Q: What does PBEsol give for calcium cobalt nickel arsenide (CaCoNiAs2) [I-4m2] (+2% biaxial strain in the (110) plane, other dimensions held)?
A: The calculated band gap is 0.00 eV.

Task: estimate the optB86b-vdW result for B2 NbRu [Pm-3m].
Answer: calculated band gap 0.00 eV

Task: estimate the PBE0@PBE result for strontium lead fluoride (SrPbF4) [R-3m].
Answer: calculated band gap 6.72 eV

Task: estimate the PW91 result for SnC2O6 [C222].
Answer: calculated band gap 2.41 eV

Q: What does PBE0 give for hexagonal YAlO3?
A: The calculated band gap is 5.93 eV.

Q: What does HSE06 give for Ba2ZrTiO6 [Amm2] (+3% biaxial strain in the (001) plane)?
A: The calculated band gap is 4.15 eV.
Experimentally, unstrained Ba2ZrTiO6 (alloy, Pm-3m) has a band gap of 3.3 eV (diffuse reflectance).

Task: estimate the LAK result for Sr2RuPbO6 [I4/m].
Answer: calculated band gap 0.00 eV

Task: estimate the r2SCAN result for fluorite SiO2.
Answer: calculated band gap 2.15 eV
When SiO2 (phase not stated) is measured, the band gap is 9.0 eV (indirect).

Q: What does rVV10 give for tungsten tin sulfide (WSnS4) [P-6m2]?
A: The calculated band gap is 0.00 eV.

Task: estimate the HSE06@PBE result for Bi3PO7 [P-1].
Answer: calculated band gap 3.41 eV

Task: estimate the HSE06@PBE result for lithium niobium oxide (LiNbO2) [P6_3/mmc] (-0.5% biaxial strain in the (11-20) plane).
Answer: calculated band gap 2.38 eV

Task: estimate the PBE result for Li2ZnTiH8 [P-1].
Answer: calculated band gap 1.27 eV

Q: What does PBEsol give for Cd7Sn [P4/mmm]?
A: The calculated band gap is 0.00 eV.

Q: What does GW (G0W0 from PBE) give for Al3AsSb2 [P3m1] (+1.5% biaxial strain in the (11-20) plane)?
A: The calculated band gap is 0.91 eV.

Task: estimate the rev-vdW-DF2 result for cobalt nickel silicide (CoNiSi4) [R-3m] (at 2.5 GPa).
Answer: calculated band gap 0.00 eV

Task: estimate the r2SCAN result for Si3C [R3m] (at 5 GPa).
Answer: calculated band gap 0.00 eV